Within WC, ceria (CeO$_2$) (+2% [111] uniaxial strain) (remark: doubtful) is found to have a hole effective mass (harmonic mean over directions) of 1.364 m₀.
Pd (Fm-3m) (+3.38% shear strain between [110] and [001]) was studied in r²SCAN, where its electron-phonon interaction constant lambda equals 0.408 and its mean free path l$_e$ of conduction electrons at room temperature equals 7.888 nm.
Within r²SCAN, CMoNbRu (#187) is found to have a density of electronic states g(E) within roughly 0.2 eV on either side of the Fermi level of 0.579 states/eV per atom.
Within SevenNet-l3i5 (machine-learned potential), Ca$_3$NSi (#221) is found to have a cell volume per atom of 22 Å³ per atom.
3C-silicon carbide (-2% [110] uniaxial strain) was studied in PET-OMat-S (machine-learned potential), where its E$_{strain}$ equals 6.321 meV per atom and its longitudinal stress in uniaxial tension (+) or compression (−) equals -9.686 GPa.
Sr2ZnP2 (I4/mmm) was studied in PBEsol, where its hole effective mass (harmonic mean over directions) equals 0.397 m₀, its elastic modulus C$_{11}$ equals 78.73 GPa, its elastic modulus C$_{12}$ equals 30.25 GPa, its elastic modulus C$_{13}$ equals 7.34 GPa and its elastic modulus C$_{33}$ equals 95.88 GPa.
Li$_8$S$_3$Se (#221) was studied in PET-OMat-S (machine-learned potential), where its enthalpy of formation equals -1.3 eV per atom.
BN (F-43m) was studied in PET-MAD-S 1.6 (machine-learned potential), where its cell volume per atom equals 6 Å³ per atom. In the lab, it shows a volume of 5.91 Å³/atom (diffraction).
TaNb (Pm-3m) was studied in PBEsol, where its density of electronic states g(E) within roughly 0.4 eV on either side of the Fermi level equals 1.321 states/eV per atom, its G$_H$ equals 51.04 GPa, its Young's modulus E in the Hill approximation equals 140.9 GPa, its highest zone-center phonon frequency of the computed cell equals 199.4 cm^-1, its ΔE$_{mix}$ vs. Im$\bar{3}$m Nb and Im$\bar{3}$m Ta equals -1.307 meV per atom and its Poisson's ratio ν$_H$ in the Hill approximation equals 0.380.
Within PBEsol, BaCd$_3$F$_8$ (#221) (remark: doubtful) is found to have a hole effective mass (harmonic mean over directions) of 2.637 m₀.
Within PET-OMat-S (machine-learned potential), Ta2Ag (P-3m1) is found to have a cell volume per atom of 18 Å³ per atom.
Within SCAN, 3R-silver indium oxide is found to have a computed lowest direct band-gap energy E$_{dir}$ of 1.478 eV. Measurements on it find a smallest direct gap of 3.0 eV (3-layer polytype, powder, diffuse reflectance).
Within HSE06, SrPbMo2O8 (I-4) is found to have a computed electronic band gap of 4.0 eV.
Within r²SCAN, HfN$_2$Ta (#164) is found to have a cell volume per atom of 11 Å³ per atom.
Within WC, L12 InPt$_3$ is found to have an incompressibility of 218 GPa.
tetragonal lead titanate was studied in PBEsol, where its computed lowest direct band-gap energy E$_{dir}$ equals 2.356 eV.